formula; symmetry; theory; result; lab value
cubic Co₂NiSi; F4̄3m; DFT-r2SCAN; magnetic moment per atom 0.89 μ_B/atom; -
triclinic LiFeO(SO₄); P1̄; DFT-r2SCAN; average volume per atom 10.9 Å^3/atom; -
orthorhombic Ca₃Au₄Ga₄; Immm; DFT-r2SCAN; enthalpy of formation -0.61 eV/atom; -
orthorhombic GeTeSe; I2₁2₁2₁; r2SCAN+rVV10; enthalpy of formation -0.15 eV/atom; -
orthorhombic Eu₂ZnSb₂; Pmmn; DFT-r2SCAN; average volume per atom 29.9 Å^3/atom; -
cubic BaZrO3; Pm-3m; DFT-r2SCAN; r2SCAN electronic dielectric constant 4.48; electronic permittivity 4
monoclinic Ag₃Hf₂F₁₄; C2/m; DFT-r2SCAN; average volume per atom 15.0 Å^3/atom; volume 14.76 Å³/atom (diffraction)
rhombohedral CrWF₆; R3̄; r2SCAN+rVV10; "maximum atomic magnetic moment μ_max 2.62 μB; magnetic polarization J 0.71 T; energy of the lowest non-ferromagnetic order relative to the ferromagnetic state 15 meV per magnetic atom"; -
cubic La₂CoAl₆; Fm3̄m; DFT-PBE; magnetic moment per atom 0.00 μ_B/atom; -
orthorhombic Na₂PdS₂; Cmc2₁; r2SCAN+rVV10; magnetic moment per atom 0.00 μ_B/atom; -
rock-salt NpSb; -; r2SCAN+rVV10; "maximum atomic magnetic moment μ_max 3.78 μB; absolute value of the spin polarization at E_F 50 %"; ordered moment 2.5 μB (NaCl type, for Np)
monoclinic SrZrF₅; C2/c; DFT-r2SCAN; average volume per atom 18.1 Å^3/atom; -